DFT results

α-cadmium(II) sulfate, (100)-oriented surface, 6.5 Å thick film by r2SCAN → ionization potential 7.9 eV
In2SeS (P3m1, #156), two-dimensional crystal, number of layers: 3 by HSE06@PBE (remark: doubtful) → ionization potential 6.2 eV
2H-germanium carbide, (10-10)-oriented surface, 14.1 Å film with H-terminated surfaces by HSE06@PBE → ionization potential 4.8 eV
Ge (germanium) (P4_32_12, #96), (001)-oriented surface, 8.8 Å film with H-terminated surfaces by LDA → ionization potential 4.8 eV
NbTaNa2O6 (R-3, #148), (11-20)-oriented surface, 11.1 Å thick film by PBE → ionization potential 6.4 eV
HgPSe3 (C2/c, #15), two-dimensional crystal, number of layers: 2 by r²SCAN+rVV10 → ionization potential 6.0 eV
TiSiO4 (titanium orthosilicate) (Imm2, #44), (110)-oriented surface, 4.9 Å thick film by PBEsol → ionization potential 6.2 eV
LaLuO3 (lanthanum lutetium oxide), (11-20) thin film, ~8 Å thick, indexed on the ordered crystal's axes by RPBE → ionization potential 3.9 eV
ScYN2 (P4/mmm, #123), (110)-oriented surface, 11.8 Å thick film by r²SCAN+rVV10 → ionization potential 3.4 eV
Ca2SeTe (R3m, #160), (11-20)-oriented surface, 9.5 Å thick film by rev-vdW-DF2 → ionization potential 5.3 eV
BiSb3Se2S2Te2, two-dimensional crystal by PBEsol → ionization potential 5.8 eV
Ga2Se3 (gallium sesquiselenide) (P6_122, #178), (0001)-oriented surface, 16.0 Å thick film by HSE06@PBE → ionization potential 6.3 eV
orthorhombic tin(II) selenide (Pnma, #62), two-dimensional crystal, number of layers: 3 by optB86b-vdW → ionization potential 4.5 eV [expt.: SnSe (orthorhombic (GeS-type, Pnma)): ionisation energy = 4.92 eV ((100) face, XPS secondary cut-off)]
ZnO (zinc monoxide), (10-10) thin film, thickness ≈ 11 Å, Mg substituted for the outermost Zn by PBE → ionization potential 5.1 eV
Ca2PbO4 (dicalcium lead tetraoxide) (Pbam, #55), (010)-oriented surface, 14.6 Å thick film by HSE06@PBE → ionization potential 6.1 eV
In2AsSb (P3m1, #156), (11-20)-oriented surface, 8.9 Å thick film by PBE+D3(BJ) → ionization potential 4.9 eV